Calculated properties

| compound | space group | case | lab value | theory | remark | result |
|---|---|---|---|---|---|---|
| wurtzite indium(III) antimonide | - | - | InSb (F-43m): band gap 0.16 eV | HSE06 | - | theoretical energy gap 0.33 eV |
| IrRh3Cu3 | P6_3/m, hexagonal | (0001) facet, thickness t = 6.5 Å | - | r2SCAN | - | mean nearest-neighbor separation 2.564 Å; z_max − z_min of the slab's atomic positions 4.312 Å; shortest nearest-neighbor distance 2.522 Å |
| ScAl2Si | I-4m2, tetragonal | neutral vacancy on the Sc sublattice (VSc), 36 atoms/cell | - | LDA | - | N(E) within ~0.4 eV of E_F 0.374 states/eV per atom |
| Hf2TiSiC4 | P3m1, trigonal | - | - | MACE-MPA-0 (machine-learned potential) | doubtful: it relaxed to a cell whose proportions differ from the given one's by over 8% | ΔH_f -0.14 eV/atom |
| ordered Cd0.625Zn0.375S0.375Se0.625 | P3m1, trigonal | - | - | r2SCAN | - | theoretical maximum gap around the Fermi energy 1.037 eV; theoretical HOMO-LUMO energy gap ΔE_HL 1.037 eV |
| MnHfF6 | Fm-3m, cubic | substitutional Ta on the Hf site (TaHf), site fraction 1/4 | - | r²SCAN+rVV10 | doubtful: the run may have ended in a false, metastable or unconverged electronic or spin state | ΔE_sub 4.56 eV |
| CV2 | P-3m1 | Sn substituting for V, 16.7% Sn | - | PBEsol+DMFT | - | maximum PM-phase persistent d-shell moment 0.149 μ_B; largest unscreened (instantaneous) d-shell local moment 1.789 μ_B |
| Li2ReBr6 | P-31m, trigonal | - | - | HISS | not the ground state | theoretical energy gap 3.32 eV |
| Ca4FeMnNiC5 | Cm, monoclinic | - | - | HSE06 | doubtful: the cell and its end members may not have kept one structure | E_mix (ref. Ca4FeNi2C5 and Ca4FeMn2C5, both C2/m) 0.619 meV per atom |
| barium iron tantalate | P4/mmm, tetragonal | substitutional S on the O site (SO) (next to 2 Ta), site fraction 1/24 | - | PBEsol | not the ground state | c-axis lattice parameter 8.342 Å; mean dopant-site bond length (CN = 2) 2.305 Å; ΔV_atom/V_atom 3.528 % |
| Ca3MnNiO6 | R-3c, rhombohedral | substitutional Sn on the Mn site (SnMn), site fraction 1/4 | - | BEEF-vdW | not the ground state | total magnetization of the cell 17 μ_B; highest spin moment of any atom 2.691 μ_B |
| BaGeP2 | I-42d, tetragonal | (110) facet, thickness t = 5.1 Å | - | PBEsol | - | surface formation energy 0.51 J/m² |